According to r2SCAN, trigonal La-Cu-Ga compound La2Cu6Ga [P-3m1] has a density of 7.794 g/cm³, a mean distance to the nearest neighbour of 2.608 Å, a lattice constant a of 5.490 Å, a lattice constant c of 5.950 Å and a mean distance from the Ga site to its 6 nearest neighbours of 2.654 Å.
According to HSEsol, tetragonal Pt-Ni-Cu-Ga compound Pt4NiCuGa2 [P4/mmm] has a volume of 13.5 Å³ per atom.
According to PBEsol, La2Ir3Pd4 [Fmmm] has a lowest optical phonon at the zone centre (negative if imaginary) of 21.96 cm⁻¹.
At the PBEsol level, AgPd2Zn [Fm-3m] (started as I4/mmm) shows a formation energy of -0.30 eV per atom.
According to r2SCAN, A15 Mo3Ge (at a pressure of 6 GPa) has a volume of 14.7 Å³ per atom.
At the SevenNet-l3i5 (machine-learned potential) level, orthorhombic Cu-Pt-Ni-Sn compound Cu3Pt3NiSn [Amm2] (remark: without LO-TO splitting) shows a highest zone-center phonon frequency of 222 cm⁻¹.
According to HSE06, monoclinic Ba2SiO4 [P21/m] has a shortest distance from Si to its first shell of neighbours of 1.633 Å and a longest distance from Si to its first shell of neighbours of 1.638 Å.
According to HSE06+D3, SbAsSe4 [P-1] has a mean electron effective mass of 0.45 electron masses.
At the r2SCAN level, tetragonal Cu8Ge (copper germanide) [I4/mmm] shows a density of 9.034 g/cm³, a mean distance to the nearest neighbour of 2.534 Å, a lattice constant a of 7.660 Å, a lattice constant c of 3.640 Å and a mean distance from the Cu site to its 12 nearest neighbours of 2.559 Å.
At the PBEsol level, CsNaBr2 [P4/nmm] (+0.75% biaxial strain in the (001) plane) shows a calculated smallest direct gap of 4.066 eV.
According to MACE-MPA-0 (machine-learned potential), monoclinic Ag8Sn2Sb (silver tin antimonide) [C2/m] has a lowest optical phonon at the zone centre (negative if imaginary) of -33.85 cm⁻¹.
According to MACE-MPA-0 (machine-learned potential), tetragonal Rh-Fe-Cu-Ga compound Rh6FeCuGa8 [I4/mmm] has a bulk modulus of 160 GPa.
According to r2SCAN+rVV10, trigonal GeBi2Sb2S7 [P-3m1] has a lowest optical phonon at the zone centre (negative if imaginary) of -69.69 cm⁻¹.
At the HSE06 level, CoRh [Pnma] shows a net magnetic moment of 1.69 μB per atom.
According to HISS, orthorhombic ScKSnS4 (scandium potassium tin sulfide) [Imma] has a calculated smallest direct gap of 1.703 eV.
At the MACE-MPA-0 (machine-learned potential) level, Lu3O [R-3c] shows a shear modulus (Hill average) of 36.28 GPa, a Young's modulus (Hill average) of 93.48 GPa, an elastic constant C11 of 110.5 GPa, an elastic constant C12 of 55.78 GPa, an elastic constant C13 of 42.69 GPa and an elastic constant C33 of 164.0 GPa.
According to MACE-MPA-0 (machine-learned potential), rhombohedral Pb4SO7 [R3] has a volume of 14.3 Å³ per atom.
At the HSE06+D3 level, monoclinic HfS3 (hafnium sulfide) [P21/m] (uniaxial strain ∥ [100]: -1.5%) shows a lattice constant a of 5.002 Å, a lattice constant b of 3.584 Å, a lattice constant c of 9.142 Å, a density of 5.604 g/cm³, a mean distance to the nearest neighbour of 2.314 Å and a shortest distance from S to its first shell of neighbours of 2.055 Å. Measurements on HfS3 (P21/m) find a = 5.092, b = 3.595, c = 8.967 Å (diffraction, on the paper's own axes). Measurements on unstrained HfS3 (P21/m) find a density of 5.7 g/cm³.
At the SevenNet-0 (machine-learned potential) level, Sr3ZnBi2O9 [P-3m1] (remark: without LO-TO splitting) shows a highest zone-center phonon frequency of 667 cm⁻¹.
At the r2SCAN level, HfRhPb [Pnma] shows a density of states within about 0.4 eV of the Fermi level of 0.530 states/eV per atom, a shear modulus (Hill average) of 38.38 GPa, a Young's modulus (Hill average) of 102.8 GPa, a Poisson's ratio (Hill average) of 0.340, a longitudinal speed of sound in a polycrystal of 3.438 km/s and a transverse speed of sound in a polycrystal of 1.694 km/s.
At the r2SCAN level, Zr4NbC3N2 [R-3m] shows a density of 7.044 g/cm³, a mean distance to the nearest neighbour of 2.299 Å, a lattice constant a of 3.266 Å, a lattice constant c of 39.95 Å and a mean distance from the Zr site to its 6 nearest neighbours of 2.316 Å.
According to r2SCAN, tetragonal SnInO4 (tin indium oxide) [I-4m2] ((110) plane strained biaxially by -2.4%) has a density of states within about 0.2 eV of the Fermi level of 1.085 states/eV per atom, an energy relative to the unstrained cell of 5.285 meV/atom and a mean in-plane stress, positive in tension of -2.353 GPa.
At the r2SCAN level, half-Heusler YNiBi shows a lowest optical phonon at the zone centre (negative if imaginary) of 148.0 cm⁻¹.
At the r2SCAN+D3(BJ) level, PtNO2F6 [Cmmm] shows a density of states within about 0.2 eV of the Fermi level of 0.548 states/eV per atom, a spin polarisation near the Fermi level of -94.28 % and a largest spin moment on one atom of 0.478 μB.